DFT results

Sn3Te4 (R-3m) by r2SCAN+rVV10 → shear modulus of elasticity 10 GPa, Young's modulus E 28 GPa
Sc4In2O (I4/mmm) by DFT (r2SCAN) → density 4.93 g/cc, formation energy ΔEcp relative to the most competing phases 54 meV atom⁻¹, crystal binding energy relative to isolated atoms 4.65 eV per atom, electronic DOS g(EF) 0.19 per eV per atom
B2 NiAl by DFT (r2SCAN) → density 6.06 g/cc, formation energy ΔEcp relative to the most competing phases -57 meV atom⁻¹, crystal binding energy relative to isolated atoms 4.80 eV per atom, electronic DOS g(EF) 0.39 per eV per atom; vs measured: density = 5.9 g/cm³ (B2, approximate)
MnGa2O4 (Fd-3m) by r2SCAN+U → calculated minimum direct energy gap 2.27 eV
GdCd5AlSn5Sb3As9 (P1) by HSEsol (remark: the magnetic order is undecided) → net magnetization 0.29 μB/atom
LiAl2TaO6 (20-25) (R3) by DFT (r2SCAN) → E_surf 1.73 J m⁻²
BaLa2ZnSe5 (I4/mcm), V(Se)[0], Se-rich limit by r2SCAN+rVV10 → ΔEf 2.95 eV
CdSn2F9 (P-1) by HSEsol → net magnetization 0.00 μB/atom
Na5NdO4 (Immm), (011) surface by DFT (r2SCAN) (remark: 4f levels left out) → ionization potential 2.47 eV
Y3MnSi5 (P-62m), neutral Mn vacancy, Mn-rich by DFT (r2SCAN) → ΔEf 0.62 eV
AlB3C3 (R-3c), elements: metals by DFT (r2SCAN) → minimum site-exchange energy of two unlike atoms 1.94 eV
Mg3Ta4O12F2 (P21/c) by DFT (r2SCAN) → density 7.08 g/cc, formation energy ΔEcp relative to the most competing phases 33 meV atom⁻¹, crystal binding energy relative to isolated atoms 6.67 eV per atom
Be2BPN4 (Pc) by DFT (r2SCAN) → calculated minimum direct energy gap 6.02 eV
Mg3FeO4 (Pm-3m) by DFT (r2SCAN) (remark: the magnetic order is undecided) → net magnetization 0.00 μB/atom
TiIr (Cmmm) by DFT (r2SCAN) → average volume per atom 14.8 Å³ per atom; vs measured: TiIr (P4/mmm): volume = 14.74 Å³/atom (diffraction)
Ba40MoGeBi14O16 (I4/mmm) by r2SCAN+rVV10 → density 6.02 g/cc, formation energy ΔEcp relative to the most competing phases 108 meV atom⁻¹, crystal binding energy relative to isolated atoms 4.31 eV per atom, electronic DOS g(EF) 0.00 per eV per atom
Ca3Cd2O5 (Immm) by r2SCAN+rVV10 → average volume per atom 13.3 Å³ per atom
Ni2CuZn (P4/mmm) by DFT (r2SCAN) (remark: the magnetic order is undecided) → largest atomic magnetic moment 0.47 μ_B, saturation magnetisation μ_0M_s 0.00 T, magnitude of the spin polarisation of the Fermi-level density of states 0.00 %, FM stabilisation energy against the most favourable competing order -3 meV per magnetic atom
Sn2BiTe (R-3m) by r2SCAN+rVV10 → average volume per atom 30.9 Å³ per atom
TaAsO5 (C2) by DFT (r2SCAN) → shear modulus of elasticity 40 GPa, Young's modulus E 90 GPa
MgAl2O4 spinel (Fd-3m) by G₀W₀@r2SCAN → smallest direct energy gap from single-shot GW with r²SCAN orbitals and eigenvalues 8.80 eV, minimum direct gap minus fundamental gap from G0W0 on top of r2SCAN 0.00 eV
Ba16HgPt7O24 (P2/m), spin-unpolarized by hybrid DFT (HSE06) → density 8.09 g/cc
KCa2Ni2Ru4P6 (I4/mmm) by DFT (r2SCAN) → heat of formation -0.90 eV per atom
orthorhombic LaVO3 by r2SCAN+U → density 6.50 g/cc